DFT results

Crystal; Symmetry; Case; measured; Method; Remark; Result
ScInO3; R32; -; -; DFT (PBE); -; E_form -2.51 eV per atom
LaScB2Te6; R-3; -; -; SCAN; -; hole effective mass (harmonic mean over directions) 0.398 m0
AgLi2F3; C2/m; -; -; RPBE+D3; -; computed minimum direct band gap 2.341 eV
ordered Hf0.5Ti0.5N; P-6m2; -; -; DFT (PBE); -; E_form -1.64 eV per atom
Th2S3-type titanium(III) oxide; -; -; Ti2O3 (R-3c): band gap = 0.1 eV; GFN1-xTB (tight binding); doubtful: the gap is so narrow that the bands may be crossed or inverted; computed energy gap 0.07 eV
rock salt thallium(I) bromide; -; same cell size and shape as TlI; unstrained TlBr (Pm-3m): smallest direct gap = 3.05 eV (optical); DFT (PBE); -; computed minimum direct band gap 2.686 eV
AlTi2N MAX phase; -; -1.6% (0001) biaxial strain; -; SevenNet-0 (machine-learned potential); -; "E_strain 4.844 meV atom⁻¹; average in-plane stress (tensile positive) -3.694 GPa"
Cu2Al3; P-3m1; -0.8% biaxial strain in the (0001) plane; -; DFT (PBE); -; lowest zone-center optical phonon frequency (negative if imaginary) 123.8 1/cm